DFT results

C1 Ge3 Pb2 Si2 in Cmm2; HSE; calculated band gap: 0.00 eV
C4H9PO4S in Pc, +2% uniaxial strain along [001]; r2SCAN0; calculated band gap: 6.39 eV
Al1 Ni7 in I4/mmm; HSE; calculated band gap: 0.00 eV
La2AsN in P4/mmm, +2.4% uniaxial strain along [110]; PBEsol+D3; calculated band gap: 0.00 eV
AgZnGaSe3 in Cm, +1.5% uniaxial strain along [010], other dimensions held; HSE; calculated band gap: 1.03 eV
spinel CdAl2O4 in Fd-3m, external pressure of 4 GPa; DFT-LDA; calculated band gap: 2.82 eV
S6 Ti1 W2 in P-6m2; HSE06+D3(BJ); calculated band gap: 0.00 eV
F3 N1 S1 in Pnma, external pressure of 6 GPa; PBEsol+D3; calculated band gap: 4.70 eV
NiAs-type ScTe, sheared by +2.25% between the [1-100] and [11-20] axes; HSE; calculated band gap: 0.00 eV
Fe5Pt4Ni in P4/mmm, -1.5% uniaxial strain along [001]; PBEsol+DMFT; calculated band gap: 0.00 eV
Te7 Y5 in C2/m; r²SCAN; calculated band gap: 0.00 eV
La2 Na1 S1 Se3 Tl1 in P1; TPSSh; calculated band gap: 2.08 eV
SrTa2O6 in C2/m, +1% biaxial strain in the (100) plane; BEEF-vdW; calculated band gap: 4.15 eV [measured: unstrained SrTa2O6 (orthorhombic, Pnma): band gap 4.4 eV]
Hf3S4SeTe in P3m1, +1.6% biaxial strain in the (0001) plane; LAK; calculated band gap: 0.00 eV
CI4 in I-42m, +1.6% uniaxial strain along [110], other dimensions held; HSE06+D3; calculated band gap: 2.18 eV
La3 Mg4 Sr1 in Cmmm; HSE; calculated band gap: 0.00 eV
Co2 Fe3 Mn3 Ni2 in P4mm, (001) plane strained biaxially by -2.25%, remaining dimensions unchanged; GGA-PBEsol (remark: doubtful); calculated band gap: 0.00 eV
Al5 Nb1 Pt2 in I4/mmm; r²SCAN; calculated band gap: 0.00 eV
gamma′-Pt3Al, +0.8% (110) biaxial strain; MN12-SX; calculated band gap: 0.00 eV
Ge1 Mn1 in P6/mmm; HSEsol; calculated band gap: 0.00 eV [measured: Ge1 Mn1 (P213): band gap 0 eV (a metal, no gap)]
Bi1 Pt1 Se1 in Pmn21; HSE; calculated band gap: 0.00 eV [measured: Bi1 Pt1 Se1 (pyrite type): band gap 0 eV (a metal, no gap)]
B2 Ba1 Be2 Cd1 F2 O6 in P-3, same cell size and shape as BaBe2ZnB2O6F2; DD-r2SCANH; calculated band gap: 8.47 eV
Cl2 O1 Ru1 in Immm; HSE06+D3(BJ); calculated band gap: 0.00 eV
Hf1 S1 Te1 in R-3m; r2SCAN+rVV10; calculated band gap: 0.00 eV
post-aragonite CaCO3; DD-RSH-CAM; calculated band gap: 8.70 eV
Ag3 C6 Hg1 K1 N6 in P312; DSH; calculated band gap: 5.81 eV
Nb1 Ni1 Si3 in Cmmm, [001] axis strained by +1.6%, remaining dimensions unchanged; HISS; calculated band gap: 0.00 eV
Cl6 Mg1 Sr2 in C2/m; HSE; calculated band gap: 5.66 eV
Mo in Im-3m, -1.2% axial strain in the [001] direction; HSE; calculated band gap: 0.00 eV [measured: unstrained Mo (Im-3m): band gap 0 eV (a metal, no gap)]
F6 Hf1 Li2 in P312; HSE; calculated band gap: 9.62 eV
Pt2 S2 Se4 Ta1 in P3m1, [11-20] axis strained by +2%, remaining dimensions unchanged; HSE06+D3(BJ); calculated band gap: 0.00 eV
In1 Pd2 Sr1 in Pmma, +2% (001) biaxial strain; GGA-PBEsol; calculated band gap: 0.00 eV